First-principles data

[r2SCAN meta-GGA] In3AlSbP3 (space group Pmm2): volume = 26.5 Å3/atom
[WC] ScSnIO6 (space group P312) (remark: doubtful: it relaxed to a cell whose proportions differ from the given one's by over 8%): volume = 12.6 Å3/atom
[PET-OMAD-S (machine-learned potential)] MgWS4 (space group P2/c): volume = 20.0 Å3/atom
[MACE-MPA-0 (machine-learned potential)] Ti4C3 (space group I4/mmm): volume = 11.5 Å3/atom
[MS-PBEl] zinc-blende ZnS (space group F-43m), +1% isotropic strain within the (110) plane: volume = 20.5 Å3/atom [observed: unstrained ZnS (F-43m): volume = 19.78 Å³/atom (diffraction)]
[HSE06 hybrid DFT] ordered Ga0.75Al0.25As0.5Sb0.5 (space group Pmm2): volume = 25.9 Å3/atom
[HSE06 hybrid DFT] AgTl2AsS2 (space group I-4m2), 1 GPa: volume = 26.9 Å3/atom
[HSE06 hybrid DFT] L10 FePt (space group P4/mmm), 3 GPa: volume = 14.0 Å3/atom [observed: FePt (P4/mmm) at ambient pressure: volume = 13.80 Å³/atom (diffraction)]
[HSEsol] PtIr2Cu (space group P4/mmm): volume = 13.5 Å3/atom
[HSE06 hybrid DFT] BaCN2 (space group R-3m), +1% biaxial strain in the (0001) plane: volume = 20.7 Å3/atom
[PET-OMat-S (machine-learned potential)] AgHg2InSe4 (space group Cm): volume = 29.9 Å3/atom
[MS2] L10 TaIr: volume = 15.5 Å3/atom [observed: TaIr (Pmma): volume = 15.47 Å³/atom (diffraction)]